Computed values

Ag2GeTeS2 in Imm2 | HSE06 | calculated band gap 0.97 eV
C40 TaSi2 in P6422, (10-12) surface | r²SCAN | specific surface energy 2.27 J m-2
ZnCuAgGeTe4 in I-4 | r2SCAN+rVV10 | mass density 6.01 g/cm³ | ΔE vs. competing phases 3 meV per atom | crystal binding energy relative to isolated atoms 3.08 eV per atom
ferroelectric LN | G0W0 from r2SCAN (with r2SCAN's spin-orbit coupling added) | calculated smallest direct gap from G0W0 with spin-orbit coupling 5.52 eV | calculated difference between the direct and fundamental band gaps (G0W0+SOC) 0.06 eV
BeRe2(332) surface in I4/mcm | r²SCAN | specific surface energy 3.74 J m-2
ordered Mg0.5Hg0.5Te in P-4m2 | r2SCAN+rVV10 | mass density 5.86 g/cm³ | ΔE vs. competing phases 15 meV per atom | crystal binding energy relative to isolated atoms 2.47 eV per atom
Fe7Mo6 in R-3m, j: 1.0, double counting: fixed, kelvin: 600 | r2SCAN+DMFT at 600 K with J = 1 eV and a fixed double counting, paramagnetic | gap in the paramagnetic DMFT spectral function 0.0 eV | largest persistent on-site moment along one axis in the paramagnetic DMFT solution 1.26 μ_B | largest DMFT instantaneous on-site magnetic moment (z component) 2.22 μ_B
MgCoAs2O7 in C2 | r2SCAN+U | ΔE_f -1.78 eV per atom
Mn3Ti2Ge(11-21) surface in P63/mmc | r²SCAN | specific surface energy 1.80 J m-2
ilmenite-type zinc metatitanate(10-17) surface in R-3 | r2SCAN+U+rVV10 | specific surface energy 1.07 J m-2
TaCaN2 in R-3m | r²SCAN | average volume per atom 12.0 Å^3/atom
CrTcOF5·4H2O(11-1) surface in P21 | r2SCAN+U+rVV10 | specific surface energy 0.46 J m-2
Y3Ni2Zn9 in Immm | PBEsol+DMFT at 600 K with a fixed double counting, paramagnetic | gap in the paramagnetic DMFT spectral function 0.0 eV | DMFT mass enhancement 1.10 | DMFT Sommerfeld coefficient C_el/T per formula unit 23.9 mJ/(mol K²) | largest DMFT instantaneous on-site magnetic moment (z component) 0.95 μ_B | largest persistent on-site moment along one axis in the paramagnetic DMFT solution 0.10 μ_B
MgSr2TeO6(110) surface in C2/m | r²SCAN | ionisation energy 4.58 eV
BiBaKO4 in I4mm | r²SCAN | bulk modulus B 83 GPa
TcSc3 in P63/mmc | r²SCAN | total magnetic moment per atom 0.00 μ_B/atom
InFe2O4 in C2/m | r²SCAN | mass density 5.85 g/cm³ | ΔE vs. competing phases 42 meV per atom | crystal binding energy relative to isolated atoms 4.94 eV per atom
Na2H5B in R3m, reaction: release_H2 | the RPA on a reaction (on r2SCAN's orbitals) | RPA decomposition energy per H2 released 0.55 eV per molecule
AlTa4C3 in P63/mmc | the RPA on formation and cohesion (on r2SCAN's orbitals) | RPA atomization energy per atom 7.79 eV per atom | RPA-calculated E_form -0.69 eV per atom
K4Zr5O12 in P-3m1 | r²SCAN | bulk modulus B 139 GPa
AlHg2CuS4 in I-42m | r²SCAN | bulk modulus B 70 GPa
NaLaO2 in R-3m | HSE06 | average volume per atom 16.1 Å^3/atom
V3Te4 in C2/m | r²SCAN | average volume per atom 24.5 Å^3/atom [measured: volume 22.29 Å³/atom (diffraction)]
trimanganese silicide (Mn3Si) in Fm-3m | r²SCAN | total magnetic moment per atom 0.25 μ_B/atom